First-principles data

crystal & space group & system & lab value & theory & remark & volume [Å³ per atom] \\
\hline
tetragonal Na$_{2}$ZnF$_{4}$ & I4/mmm, #139 & - & - & BLYP & - & 14 \\
Cu2In & C2/m & - & - & AM05 & - & 15 \\
corundum-type vanadium(III) oxide & R$\bar{3}$c, #167 & - & volume 9.86 Å³/atom (diffraction) & DFT-PBEsol & doubtful & 9 \\
half-Heusler TiNiPb & - & - & - & DFT-HSE06 & - & 18 \\
Sc3TiSn2N2 & P3m1 & -1.6% biaxial strain in the (0001) plane & - & DFT-r2SCAN & - & 16 \\
tetragonal Ru$_{2}$Cu$_{7}$Al$_{3}$ & I$\bar{4}$m2, #119 & (001)-plane biaxial strain: +1% & - & DFT-PBEsol & - & 12 \\
trigonal CoPdAu$_{2}$In & P3m1, #156 & +1% [0001] uniaxial strain & - & HISS & - & 19 \\
monoclinic Ca$_{2}$NbO$_{3}$ & C2/m, #12 & - & - & PET-OMat-S (machine-learned potential) & - & 13 \\
orthorhombic sodium tantalum oxide & Cmcm, #63 & - & NaTaO3 (Pnma): volume 11.74 Å³/atom (diffraction) & DFT-PBEsol & - & 12 \\
orthorhombic C$_{3}$H$_{3}$IO$_{2}$ & Cmce, #64 & at 1 GPa & C3H3IO2 (Cmce) at ambient pressure: volume 13.97 Å³/atom (213 K, diffraction) & r²SCAN+D3(BJ) & - & 12 \\
hexagonal UPtSb & P6$_{3}$/mmc, #194 & - & - & DFT-PBEsol & doubtful: this method may have relaxed the cell to another structure than the given one & 20 \\
tetragonal Ru$_{12}$Al$_{2}$In & I4/m, #87 & - & - & DFT-PBEsol & - & 14 \\
rhombohedral Pt$_{2}$NiAl$_{4}$ & R$\bar{3}$m, #166 & - & - & DFT-PBEsol & - & 15 \\
tetragonal Al$_{3}$N$_{2}$As & I$\bar{4}$m2, #119 & (001)-plane biaxial strain: +0.75% & - & DFT-r2SCAN & - & 14 \\
monoclinic C$_{8}$H$_{20}$AuF$_{6}$N$_{4}$P & C2/m, #12 & at 2 GPa & C8H20AuF6N4P (C2/m) at ambient pressure: volume 9.40 Å³/atom (90 K, diffraction) & r²SCAN+D3(BJ) & - & 8 \\
tetragonal Ba$_{3}$ZnP$_{2}$O & P4/mmm, #123 & - & - & optB88-vdW & - & 31 \\
cubic FeMgIn$_{3}$ & Pm$\bar{3}$m, #221 & - & - & DFT-r2SCAN & not the ground state; doubtful & 24 \\
orthorhombic Al$_{6}$W$_{5}$Ru & Immm, #71 & - & - & PET-OMat-S (machine-learned potential) & - & 15 \\
orthorhombic WCu$_{6}$Ti$_{5}$ & Cmmm, #65 & - & - & DFT-r2SCAN & - & 14 \\
LuSiO & R-3m & - & - & vdW-DF2 & - & 17 \\
orthorhombic K$_{2}$AgAuS$_{2}$ & Pmmn, #59 & - & - & PET-OMat-S (machine-learned potential) & - & 26 \\
Hf3Ti3CN2 & P31m & - & - & DFT-r2SCAN & - & 14 \\
Al2GaP3 & Immm & - & - & DFT-PBEsol & - & 16 \\
tetragonal HfV$_{2}$WO$_{10}$ & P4, #75 & at 2.5 GPa & - & DFT-HSE06 & - & 13 \\